Simulation summary

Formula	Space group	System	observed	Theory	Remark	Result
trigonal ordered Sn₀.₃₇₅Ge₀.₃₇₅Si₀.₂₅	P3m1, #156	-	-	PBEsol	-	lattice constant a 4.189 Å; c-axis lattice parameter 13.80 Å; ρ 4.990 g/cc; mean nearest-neighbor separation 2.530 Å; smallest first-neighbour distance of silicon 2.373 Å; distance from silicon to the furthest atom in its first coordination sphere 2.580 Å
orthorhombic ordered Cu₃Al₀.₅Ga₀.₅	Pmm2, #25	at 5 GPa	-	PBEsol	-	D(E) averaged from about 0.2 eV below to about 0.2 eV above EF 0.304 states/eV per atom
cubic TiCo	Pm3̄m, #221	-3% biaxial strain in the (001) plane	-	PET-OMat-S (machine-learned potential)	not the ground state	mean atomic volume 13.0 Å³ per atom
CuAg2TeS3I	Cm	-	-	SevenNet-0+D3(BJ) (machine-learned potential)	-	enthalpy of formation -0.19 eV atom⁻¹
monoclinic MnVNP	Cc, #9	+1.6% biaxial strain in the (001) plane	-	PBEsol	-	lattice constant a 6.605 Å; b-axis lattice constant 10.28 Å; c-axis lattice parameter 5.163 Å; ρ 5.718 g/cc; mean nearest-neighbor separation 1.994 Å; smallest first-neighbour distance of vanadium 1.971 Å
trigonal In₂AuCl₃	P3̄m1, #164	-	-	HSEsol	-	calculated direct band gap 1.847 eV
Mg₂H₂O₃	-	2D sheet, +0.75% biaxial strain in its plane	-	PBE	-	calculated energy gap 2.74 eV
trigonal ordered Mg₀.₅Zn₀.₅O	P3m1, #156	+1.5% biaxial strain in the (0001) plane	-	LDA	-	εzz (z normal to the (0001) plane) -2.011 %
rhombohedral Zn₂SnGeO₆	R3, #146	-	-	rigid-ion Morse (force field)	-	mean atomic volume 10.4 Å³ per atom
hexagonal phosphorus triiodide	P6₃, #173	-	-	GW (G₀W₀@PBE)	-	calculated energy gap 3.25 eV
tetragonal copper cadmium germanium selenide	-	-1.2% biaxial strain in the (001) plane	unstrained Cu2CdGeSe4 (I-42m): band gap = 1.29 eV (300 K)	r2SCAN	-	calculated direct band gap 0.164 eV
vacancy-ordered double perovskite rubidium hexachlorostannate	-	-	highest zone-centre phonon = 318.2 cm⁻¹ (single crystal, 295 K, Raman)	PBE	without LO-TO splitting	maximum zone-center phonon frequency (no LO-TO splitting) 286 1/cm